r2SCAN meta-GGA run on 4H-ZnS in P63mc, Sn incorporated on the S sublattice (site 1 of 2), 1 in 16 (remark: doubtful: the moment doesn't fit the electron count, so bands are partly filled on this k-mesh) finished: total spin moment m_s of the cell = 0.625 μB, maximum local spin moment = 0.122 μB
optB88-vdW run on Zr2TaNbNi4Ge8 in I4mm (remark: doubtful: it includes the strain energy of another functional's geometry) finished: energy of mixing ΔE_mix (reference states: ZrNbNi2Ge4 and ZrTaNi2Ge4, both in space group P4mm) = 0.163 meV atom⁻¹
DFT (PBEsol) run on UIrAl in P-62m finished: density of states within about 0.2 eV of the Fermi energy = 1.645 states/eV per atom, spin polarization ratio near the Fermi energy = 51.47 %, maximum local spin moment = 1.444 μB [experiment: ordered moment = 0.93 μB (for U, neutron diffraction)]
rVV10 run on VSnPt2Se8 in C2/m finished: bulk modulus K = 49 GPa